Simulation summary

At the PBEsol+D3(BJ) level, Ga2CO (space group P3m1) (remark: doubtful: it includes the strain energy of another functional's geometry) shows a formation energy per atom of -0.4 eV per atom. At the PBE+D3 level, a neutral Sn vacancy (site 1 of 3) in Sn3S5Se (space group P3m1) (36-atom cell) shows a calculated maximum gap around the Fermi energy of 0.683 eV and a calculated E_gap (HOMO-LUMO) of 0.683 eV. At the PBEsol level, a neutral Al antisite on the Ir site (Al_Ir) in B2 IrAl (space group Pm-3m, #221) (32-atom simulation cell) shows an average nearest-neighbor outward relaxation at the defect site of 0.044 angstrom and a maximum displacement of a host atom from its unrelaxed position of 0.049 angstrom. At the PBE+D3(BJ) level, a neutral vacancy on the Se sublattice (v_Se) (next to 3 W) in trigonal WVS2Se2 (space group P3m1, #156) (24-atom simulation cell) shows a N(E) within ~0.4 eV of EF of 0.328 states/eV per atom, a near-EF spin polarization of -22.80 %, a net spin magnetisation per cell of 3.213 μB and a maximum local spin moment of 0.763 μB. According to PBE, InAlGa2O6 (space group R3) has a B0 of 187 GPa. According to revTPSS, Au substituting for Mg (Au_Mg) in orthorhombic Mg2Ag5 (space group Immm, #71) (25% Au doping) has a N(E) within ~0.4 eV of EF of 0.281 states/eV per atom. At the vdW-DF2 level, a neutral vacancy on the F sublattice (V_F) (site 1 of 2) in orthorhombic Y2PF3 (space group Cmmm, #65) (24-atom simulation cell, with respect to the elemental phases) (remark: doubtful: it includes the strain energy of another functional's geometry) shows an E_form of 6.4 eV. At the optB88-vdW level, a neutral vacancy on the Si sublattice (V_Si) (6-fold site) in trigonal NbReSi (space group P31m, #157) (27-atom simulation cell) shows a N(E) within ~0.4 eV of EF of 0.403 states/eV per atom. According to LDA, Ga substituting for Cd (Ga_Cd) in tetragonal CdCr2S4 (cadmium thiochromite) (space group I41/amd, #141) (site fraction 1/4) (remark: doubtful: the moment doesn't fit the electron count, so bands are partly filled on this k-mesh) has a net spin magnetisation per cell of 24.22 μB and a maximum local spin moment of 3.272 μB. At the PBE level, rhombohedral MgPbSSe(11-20) (space group R3m, #160) (6.1-Å-thick slab) shows a surface energy of 0.5 J/m2. At the r2SCAN+rVV10 level, tetragonal LaRu2P2(101) (space group I4/mmm, #139) (11.3-Å-thick slab) shows a vacuum work function of 4.7 eV. According to LDA, orthorhombic PbAl2O4 (lead aluminate) (space group Ama2, #40) (remark: doubtful: it includes the strain energy of another functional's geometry) has a formation energy per atom of -2.7 eV per atom. At the WC level, the (110) surface of TiAg (space group P4/nmm) (8.0 Å film) shows a calculated electronic band gap of 0.0 eV. At the PBEsol level, the (010) surface of TiGeSi (space group Fdd2) (10.8 Å film) shows a surface energy of 2.0 J/m2. At the SevenNet-l3i5 (machine-learned potential) level, chalcopyrite zinc germanium diarsenide (space group I-42d, #122) shows a V/N of 24 A^3/atom. In experiments on ZnGeAs2 (I-42d), the volume is 22.40 Å³/atom (diffraction). According to revPBE+D3(BJ), orthorhombic CsRbB2C14 (space group Imm2, #44) has a V/N of 14 A^3/atom. According to PBE, Pb5SSe2Te2 (space group R3m) (remark: doubtful: it includes the strain energy of another functional's geometry) has a formation energy per atom of -0.5 eV per atom. According to PBEsol, rock-salt nickelous oxide(001) (8.2-Å-thick slab) (remark: doubtful) has a vacuum work function of 4.6 eV. When NiO (NaCl type, Fm-3m) is measured, the work function is 5.55 eV. According to PBEsol, rhombohedral Sn2CGe (space group R3m, #160) has a V/N of 22 A^3/atom. At the r2SCAN level, LuBiV2O8 (space group I-4) shows a formation energy per atom of -2.7 eV per atom. According to TPSS, antifluorite dipotassium monosulfide(111) (12.7-Å-thick slab) has an E_vac − E_CBM of 0.9 eV. According to PET-OMat-S (machine-learned potential), Mn2Fe2Ni3Pt9 (space group I4/mmm) has an arithmetic mean of the Voigt and Reuss shear moduli of 87.41 GPa, a Hill-averaged Young's modulus of 221.6 GPa, a maximum zone-centre phonon frequency ω_max of the modelled cell of 240.6 cm-1 and an energy of mixing ΔE_mix (reference states: MnFeNi6 and MnFePt6, both in space group P4/mmm) of -31.08 meV/atom. According to rSCAN, a two-dimensional structure of trigonal TaPbPCl (space group P3m1, #156) (1 layer thick) (remark: doubtful) has a N(E) within ~0.2 eV of EF of 0.331 states/eV per atom. At the PBEsol level, orthorhombic lanthanum scandium oxide(001) (space group Pnma, #62) (11.3-Å-thick slab) shows a surface energy of 1.2 J/m2.